SnGe2SiTe8 (#81) by r2SCAN (remark: doubtful: it relaxed to a cell whose proportions differ from the given one's by over 8%) => formation energy per atom -0.08 eV/atom
cesium mercury aluminum chloride CsHgAlCl6 (#149) by PET-OMat-S (machine-learned potential) => formation energy per atom -1.51 eV/atom
bismuth manganese oxide BiMnO3 (#146) by PBEsol (remark: not the ground state) => magnetization M 0.20 μ_B/atom [measured: BiMnO3 (monoclinic distorted perovskite, C2/c): saturation moment per atom = 0.784 μB (magnetization)]
Ba3SiCl2 (#71) by PBEsol => formation energy per atom -1.48 eV/atom